NaPF6 (R-3), neutral P vacancy, 32-atom cell | DFT-LDA | computed width of the largest electronic gap close to EF: 5.593 eV | computed gap between the highest occupied and lowest unoccupied levels: 0.107 eV
SnGeTe2 (Pm, no. 6) | DFT (PBE) | a-axis length: 4.520 Å | cell length b: 4.367 Å | cell length c: 6.307 Å | mass density: 5.960 g/cm3 | average nearest-neighbor distance ⟨dNN⟩: 2.907 Å | mean interatomic distance between tellurium and its 6 nearest neighbouring atoms: 3.158 Å
NaLaHfZrO6 (Cm, no. 8) | DFT (PBE) | effective mass of electrons: 0.90 m_e
Sb2SeTe2 (R3m, no. 160), two-dimensional crystal, 2L | DFT-LDA (remark: doubtful) | VBM depth below vacuum: 4.7 eV
Mn3Ge (P63/mmc, no. 194) | DFT (PBEsol) | magnetization M: 1.1 μ_B/atom; vs expt.: Mn3Ge (D0_22, I4/mmm): saturation moment per atom 0.23 μB (298 K, composition Mn3.4Ge)
Ga3AlP4 (Pmm2, no. 25), neutral aluminum-on-gallium antisite defect (Al(Ga)) (site 2 of 2), 32-atom supercell, referenced to the pure elements | SevenNet-0 (machine-learned potential) | formation energy: -0.5 eV
Ag2CuSn (Pmn21, no. 31) | r2SCAN meta-GGA | computed band gap Eg: 0.0 eV
B2NP (R3m, no. 160) | HSE06@PBE | computed Eg^dir: 2.372 eV
cubic BaTiO3 (Pm-3m) | DFT (PBEsol) | volume per atom: 13 Å^3/atom; vs expt.: volume 12.86 Å³/atom (diffraction)
Bi3SbS3Te3, neutral sulfur vacancy defect (Vac(S)) (next to 5 Bi and 1 Sb) in a sheet, supercell size: 20 atoms | r2SCAN meta-GGA (remark: doubtful) | EA: 4.5 eV
Cd2V2O7 (C2/m, no. 12) | r²SCAN+rVV10 | E_form: -2.2 eV atom⁻¹
GaN, neutral copper in an interstitial position (Cu(i)), supercell of 36 atoms, under gallium-rich conditions | DFT-LDA (remark: doubtful: it includes the strain energy of another functional's geometry) | formation energy: 5.7 eV